intermetallic CaAuBi in P63mc, no. 186 by r2SCAN+rVV10 => V/N 25.7 Å³ per atom; vs expt.: CaAuBi (F-43m): volume 26.80 Å³/atom (diffraction)
nickel zinc antimonide (Ni4Zn5Sb4) in P-43m, no. 215 by r2SCAN => V/N 16.6 Å³ per atom
tantalum manganese cobalt germanide (TaMn4Co10Ge5) in I4/m, no. 87 by r2SCAN => V/N 11.9 Å³ per atom
rubidium gold telluride (RbAuTe) in Cmcm, no. 63 by r2SCAN+rVV10 => V/N 36.8 Å³ per atom; vs expt.: RbAuTe (P63/mmc): volume 32.81 Å³/atom (diffraction)
EuGeTaO6 in P312, no. 149 by r2SCAN => V/N 12.6 Å³ per atom
KAu5S4 in I4/m by HSE06 => V/N 29.1 Å³ per atom
CaNi2GeSi in I4mm by r2SCAN => V/N 15.7 Å³ per atom
lithium iron oxide (Li7Fe4O12) in P1, no. 1 by r2SCAN+U => V/N 8.8 Å³ per atom
potassium aluminum carbide (K3AlC6) in Pm-3m, no. 221 by r2SCAN => V/N 18.2 Å³ per atom
calcium tin phosphide (CaSnP2) in I-42d, no. 122 by r2SCAN => V/N 26.9 Å³ per atom
intermetallic LiCaBi in P4/nmm, no. 129 by r2SCAN => V/N 26.4 Å³ per atom
KV3O6(SeO3)2 in P63 by r2SCAN+rVV10 => V/N 13.5 Å³ per atom; vs expt.: volume 13.91 Å³/atom (298 K, diffraction)